Calculated properties

Compound & Space group & Case & Method & Remark & Result & expt. \\
\hline
trigonal TiPtS₄ & P3̄m1, #164 & gallium dopant on a platinum site, 1 out of 6 & optB88-vdW & doubtful: it includes the strain energy of another functional's geometry & substitution energy E_sub -0.12 eV & - \\
hexagonal Cu₅Al(101̄0) surface & P6̄2m, #189 & 7.6 Å slab & r2SCAN & - & work function 4.55 eV & - \\
monoclinic Pb₇SSe₄Te₂ & C2/m, #12 & neutral lithium at an interstitial site, 42-atom supercell & SCAN+rVV10 & - & computed widest DOS gap near the Fermi level E_F 0.632 eV; computed energy separation between the highest filled and lowest empty states 0.000 eV & - \\
monoclinic Cd₂HgSSeTe & C2, #5 & - & PBE0 & doubtful: it includes the strain energy of another functional's geometry & mixing energy relative to Cd₃SSeTe and Hg₃SSeTe in the Imm2 structure -7.196 meV atom⁻¹ & - \\
orthorhombic Ta₅WMo₆(001) surface & Immm, #71 & 20.3 Å slab & EAM (force field) & - & specific surface energy 2.17 J m⁻² & - \\
Si-III & - & substitutional palladium impurity, 1 out of 64 & PBEsol+DMFT & - & maximum PM-phase persistent d-shell moment 0.017 μ_B; largest instantaneous d-electron local moment 0.661 μ_B & - \\
rhombohedral La₈AsSe₄S₃ & R3̄m, #166 & - & r2SCAN & - & cell length a 8.521 angstrom; length of lattice vector c 21.03 angstrom & - \\
tetragonal TiNi₈ & I4/mmm, #139 & - & PBEsol & - & bulk modulus K 223 GPa & - \\
CuNi5Ag6Al4 & Fmm2 & - & HSE06 & - & volume 14.0 Å^3/atom & - \\
orthorhombic KSr₂RuO₅(010) surface & Immm, #71 & 9.1 Å slab & r2SCAN & not the ground state & magnetic moment 0.31 μB per atom & - \\
tetragonal Ba₃CaF₈ & I4/mmm, #139 & neutral vacancy on the fluorine sublattice, 24 atoms per supercell, pure elements as reference & PBEsol & doubtful: it relaxed to a cell whose proportions differ from the given one's by over 8% & formation energy 6.34 eV & - \\
Y5Rh2Pt & Fmmm & neutral Pt vacancy, 32-atom cell, from the pure elements & PBEsol & - & formation energy 3.42 eV & - \\
TaPt₅ & - & (110)-oriented film, approximately 14 Å thick, {311} in cubic notation, with rhodium replacing the outermost platinum & PBEsol & - & mean nearest-neighbour distance 2.661 angstrom; thickness t measured between outermost atomic centres 12.65 angstrom; d_NN between a substituted site and the rest of the film 2.504 angstrom & - \\
hexagonal La₅Sn₃Cl & P6₃/mcm, #193 & selenium dopant on a chlorine site, 1 out of 4 & r²SCAN+SOC & - & DOS within ~0.4 eV of E_F 0.725 states/eV per atom & - \\
hexagonal CaCu₂Si & P6₃/mmc, #194 & platinum dopant on a copper site, 1 out of 16 & r²SCAN-L & - & DOS within ~0.4 eV of E_F 0.353 states/eV per atom & - \\
wurtzite-derived Zn₂PN₃ & - & arsenic dopant on a nitrogen site (next to 1 P), 1 out of 18 & MS-B86bl & - & computed widest DOS gap near the Fermi level E_F 1.879 eV; computed energy separation between the highest filled and lowest empty states 1.879 eV & undoped Zn2PN3 (Cmc21): band gap = 3.8 eV (powder, 295 K, diffuse reflectance) \\